First-principles data

rhombohedral RbLaS₂ (rubidium lanthanum sulfide) in R3̄m, ε_biax = -2.4% in the (101̄0) plane by DFT (PBEsol) => mean atomic volume 28.8 Å³/atom; vs expt.: unstrained RbLaS2 (R-3m): volume 30.54 Å³/atom (293 K, diffraction)
ordered KCl<sub>0.5</sub>Br<sub>0.5</sub> in R-3m, +1% biaxial strain in the (0001) plane by MACE-MPA-0 (machine-learned potential) => total energy per atom referenced to zero strain 0.606 meV per atom, ⟨σ<sub>∥</sub>⟩ (tension positive) 0.274 GPa
silver thallium selenide Ag<sub>2</sub>TlSe<sub>2</sub> in I4/mmm by TPSS => near-Fermi-level density of states (DOS, window half-width ≈ 0.2 eV) 0.700 states/eV per atom
WSe2, sheet, +1% biaxial strain in its plane by DFT (PBE) => ionization potential (IP) 5.10 eV